Calculations on HfZrO4 (space group P-4m2) (-0.8% biaxial strain in the (001) plane) with HSE06@PBE yield a theoretical smallest valence-to-conduction band gap at the same k-point of 6.466 eV.
With HSE06@PBE, we obtain for MgSnO2 (space group P4mm) a theoretical smallest valence-to-conduction band gap at the same k-point of 2.814 eV.
With B3LYP, we obtain for α-cristobalite GaPO4 ([010] axis strained uniaxially by +1.6%) a theoretical smallest valence-to-conduction band gap at the same k-point of 6.725 eV. Experimentally, unstrained GaPO4 (P3121) has a band gap of 7.1 eV.
With GW (G0W0 from PBEsol), we obtain for ordered AlSe0.75S0.25 (space group P3m1) a theoretical smallest valence-to-conduction band gap at the same k-point of 3.175 eV.
With GW (G0W0 from PBE), we obtain for RbOH (space group P2_1/m) a theoretical smallest valence-to-conduction band gap at the same k-point of 5.876 eV.
Calculations on Sr2TiSnO6 (space group Fm-3m) with GGA-PBEsol yield a theoretical smallest valence-to-conduction band gap at the same k-point of 3.173 eV.
Calculations on ordered Cd0.5Zn0.5O (space group R3m) with r2SCAN+rVV10 yield a theoretical smallest valence-to-conduction band gap at the same k-point of 0.175 eV.
With HSE, we obtain for LaScO3 (space group P3m1) a theoretical smallest valence-to-conduction band gap at the same k-point of 5.352 eV. In experiments on LaScO3 (Pnma), the band gap is 6.0 eV (onset of optical conductivity).
With AM05, we obtain for ordered In0.5Al0.5P (space group P3m1) a theoretical smallest valence-to-conduction band gap at the same k-point of 1.452 eV. Experiment gives In0.5Al0.5P (alloy, F-43m) a smallest direct gap of 2.69 eV (film, 5 K).
With GGA-PBEsol, we obtain for ilmenite CdSnO3 (space group R-3) (+3% biaxial strain in the (11-20) plane) a theoretical smallest valence-to-conduction band gap at the same k-point of 0.932 eV. In the lab, unstrained CdSnO3 (ilmenite, R-3) shows a band gap of 3.07 eV.
With DFT-LDA, we obtain for Ba2ZrPbO6 (space group P4/mmm) a theoretical smallest valence-to-conduction band gap at the same k-point of 1.990 eV.
Calculations on AlVC2 (space group R3m) with GGA-PBE yield a theoretical smallest valence-to-conduction band gap at the same k-point of 1.451 eV.
With HSE06@PBE, we obtain for Cs2Zn3N2Te (space group P6/mmm) a theoretical smallest valence-to-conduction band gap at the same k-point of 0.963 eV.
Calculations on a free-standing 2D crystal of MoTe2 with HSE yield a theoretical smallest valence-to-conduction band gap at the same k-point of 1.685 eV.
Calculations on ordered Ga0.75Al0.25As (space group Amm2) (at 4 GPa) with GW (G0W0 from PBE) yield a theoretical smallest valence-to-conduction band gap at the same k-point of 1.562 eV. When Ga0.75Al0.25As (alloy, F-43m) is measured, the band gap is 1.81 eV (film, 300 K, direct, reflectivity).
With PBE0@PBE, we obtain for WTeO6 (space group P2_1/c) a theoretical smallest valence-to-conduction band gap at the same k-point of 4.160 eV.